BaSr3Pt5 (space group Pmc21) | r2SCAN | net spin moment 0.00 Bohr magnetons per atom
PtHfIrO6 (space group P312, No. 149) | r2SCAN | V/N 11.2 A^3/atom
Mg2Fe5Cu2CdAl6 (space group P4/mmm) | r²SCAN+rVV10 | V/N 13.6 A^3/atom
NiAu2ZrO4 (space group Pm, No. 6) | r²SCAN+U | volumetric mass density 9.72 g/cm^3 | energy above the convex hull of competing phases 78 meV per atom | N(E_F) 0.28 per eV per atom
YCuO3 (space group R-3c) | r²SCAN+U | volumetric mass density 6.24 g/cm^3
NaFe4Sb12 (space group P2/m) | r²SCAN+DMFT at 600 K with a fixed double counting, paramagnetic | DMFT spectral gap in the paramagnetic state 0.0 eV | largest equal-time local moment along one axis in DMFT 1.94 μB | maximum single-axis long-lived local moment of the paramagnetic phase from DMFT 1.03 μB [measured: NaFe4Sb12 (Im-3): band gap 0 eV (a metal, no gap)]
Mo2O3 (space group R-3c) | r²SCAN+U | spin-spiral energy gain over the lowest collinear state 0.0 meV per magnetic atom | fraction of the spin-twist energy cost canceled by competing exchange interactions 0.00 % | spin-spiral turn angle between the closest neighbors that turn, measured from collinear alignment 0.00 ° | turn angle per unit length of the magnetic spiral 0 ° per nm
WO3(N2O4) (space group P21, No. 4) | r²SCAN+rVV10 | V/N 13.0 A^3/atom
AmCo2 (space group I41/amd, No. 141) | r2SCAN (remark: the magnetic order is undecided) | largest atom-resolved magnetic moment 6.33 μB | net magnetization 0.89 T | abs(P(E_F)) 65 %
Li8GeO3N2 (space group C2, No. 5) | r2SCAN | volumetric mass density 2.70 g/cm^3 | atomization energy per atom 3.86 eV/atom
olivine-type LiMgPO4, (101) face | r2SCAN | ionization energy 5.83 eV
Pd3Te2 (space group R32, No. 155) | the RPA on formation and cohesion (on r²SCAN's orbitals) | ΔE_f^RPA -0.37 eV/atom | RPA cohesive energy 3.40 eV/atom
Sn3N2 (space group P-3m1) | r²SCAN+rVV10 | V/N 18.2 A^3/atom
CuZr2MoN4 (space group P321, No. 150) | r2SCAN | V/N 12.8 A^3/atom
ZnVN2 (space group Pna21) | r2SCAN | formation energy -0.68 eV/atom
CaAl4As4S (space group P63mc, No. 186) | r2SCAN | volumetric mass density 3.45 g/cm^3 | energy above the convex hull of competing phases 50 meV per atom | atomization energy per atom 4.03 eV/atom
Mn4Cu3Ga (space group P4/mmm, No. 123) | r2SCAN | V/N 13.4 A^3/atom
Ti2O3 (space group Immm, No. 71) | r²SCAN+U | volumetric mass density 4.23 g/cm^3 | energy above the convex hull of competing phases -40 meV per atom [measured: Ti2O3 (R-3c): density 4.486 g/cm³ (298 K)]
Sc3GaO4 (space group R-3, No. 148) | r2SCAN | V/N 12.9 A^3/atom
NiFe2O4 (space group I212121, No. 24) | r²SCAN+U | bulk modulus B 192 GPa [measured: NiFe2O4 (spinel, Fd-3m): bulk modulus 182 GPa]
RbAg(NO3)F (space group P-6m2, No. 187) | GW (G0W0@r²SCAN) | computed band-gap energy 4.81 eV
AgCuPdO2 (space group I4/mmm, No. 139) | r2SCAN | volumetric mass density 8.32 g/cm^3 | energy above the convex hull of competing phases 251 meV per atom | atomization energy per atom 3.63 eV/atom | N(E_F) 0.48 per eV per atom
Hg3ZnTe4 (space group I-42m, No. 121) | r²SCAN+rVV10 | bulk modulus B 45 GPa
MgVSi2O6 (space group C2/c, No. 15) | r²SCAN+U | formation energy -2.94 eV/atom
CaCr2Se4 (space group Fd-3m, No. 227) | HSE06 | computed smallest direct band-gap energy E_g,dir 2.11 eV
BaN2 (space group I4/mmm) | r2SCAN | computed band-gap energy 0.00 eV
B2 FeCo | r2SCAN | V/N 11.4 A^3/atom [measured: volume 11.66 Å³/atom (diffraction)]
AgCu3Ni2Ge2S8 (space group P2) | r2SCAN | FM stabilisation energy against the most favourable competing order -24 meV per magnetic atom
FeSiP (space group P4/nmm) | r2SCAN | volumetric mass density 5.10 g/cm^3 | energy above the convex hull of competing phases 303 meV per atom | atomization energy per atom 4.29 eV/atom | N(E_F) 0.22 per eV per atom
BaZrSnO5 (space group Cm) | r2SCAN | net spin moment 0.00 Bohr magnetons per atom
AgS (space group Cmce, No. 64) | r²SCAN+rVV10 | V/N 20.6 A^3/atom
(NH4)2KSiF7 (space group P212121, No. 19) | r2SCAN | computed band-gap energy 7.35 eV